With SevenNet-l3i5 (machine-learned potential), we obtain for ε-Cu3Sn [Pmmn] (-0.8% isotropic strain within the (001) plane) an average volume per atom of 14.4 A^3/atom. In experiments on unstrained Cu3Sn (Pmmn), the volume is 14.05 Å³/atom (diffraction).

Calculations on Hf4SnS6Se4 [P3m1] with r2SCAN+D3(BJ) yield an average volume per atom of 23.7 A^3/atom.

With HSE06, we obtain for Ag2Cu3Zn [P4/mmm] an average volume per atom of 14.3 A^3/atom.

Calculations on Hf2Ti2Ru [R-3m] with PBEsol yield an average volume per atom of 17.5 A^3/atom.

Calculations on CsRb4Cl5 [Immm] with PBEsol yield an average volume per atom of 36.3 A^3/atom.

With PBEsol, we obtain for CsK2TeH [P4/mmm] an average volume per atom of 33.5 A^3/atom.

Calculations on Ta3Co [P4/mmm] with HSE06 yield an average volume per atom of 16.0 A^3/atom.

With PET-OMAD-S (machine-learned potential), we obtain for CaInGe [P3m1] an average volume per atom of 25.2 A^3/atom.

Calculations on BiPS [P1] with rVV10 (remark: doubtful: the cells may differ in a second way, such as a distortion that only some of them made, so their differences needn't come from the stated change) yield an average volume per atom of 26.3 A^3/atom.

Calculations on tetrarooseveltite (bismuth arsenate) with LDA yield an average volume per atom of 12.2 A^3/atom. Experiment gives it a volume of 12.58 Å³/atom (diffraction).

Calculations on In4AsSb3 [Pmm2] (-1% biaxial strain in the (001) plane) with PBEsol yield an average volume per atom of 32.7 A^3/atom.

Calculations on CaCu2SiAs [I4mm] with r2SCAN+rVV10 yield an average volume per atom of 16.6 A^3/atom.

With r2SCAN+SOC, we obtain for La2PdCuZn4 [Amm2] an average volume per atom of 19.5 A^3/atom.

Calculations on InSnP [F-43m] with PBEsol+D3(BJ) yield an average volume per atom of 25.5 A^3/atom.

Calculations on Ba2SrAs2 [P-3m1] (-0.75% biaxial strain in the (0001) plane) with PET-OMAD-S (machine-learned potential) yield an average volume per atom of 34.8 A^3/atom.

With rev-vdW-DF2, we obtain for RbK2NaBr4 [P2/m] (-1.5% isotropic strain within the (001) plane) an average volume per atom of 34.9 A^3/atom.

Calculations on Rh2AuZn3 [Cmmm] with PBEsol yield an average volume per atom of 13.7 A^3/atom.

Calculations on Zr4CuGa [I422] with PET-OMAD-S (machine-learned potential) yield an average volume per atom of 19.1 A^3/atom.

Calculations on Na2Mg2Si2O7 [P-31m] with PBEsol yield an average volume per atom of 10.8 A^3/atom.

With B1WC, we obtain for PdTl2F6 [Fm-3m] an average volume per atom of 17.3 A^3/atom.

Calculations on SrLaRh2N2 [P-4m2] with r2SCAN yield an average volume per atom of 18.3 A^3/atom.

With PBEsol, we obtain for Hf6C [P-31m] an average volume per atom of 19.6 A^3/atom.

With HSE06, we obtain for Cu2SiO4 [I-42d] (-0.8% isotropic strain within the (001) plane) an average volume per atom of 11.3 A^3/atom.

Calculations on AlNbO4 [I-4m2] (started as Imm2) with PBEsol yield an average volume per atom of 11.4 A^3/atom.